Simulation summary

Experimentally, CaAuBi (F-43m) has a volume of 26.80 Å³/atom (diffraction).
Task: estimate the r2SCAN+rVV10 result for CaAuBi (P63mc).
Answer: atomic volume 25.7 A^3/atom